DFT results

Ta2O5 (Pmmn), -1% uniaxial strain along [001] / r2SCAN / volume per atom 13.7 A^3/atom [observed: unstrained Ta2O5 (Pmmm): volume 12.73 Å³/atom (diffraction)]
Mg2SeS (P4/nmm), 2 + 2 superlattice / PBEsol / theoretical band gap Eg 2.18 eV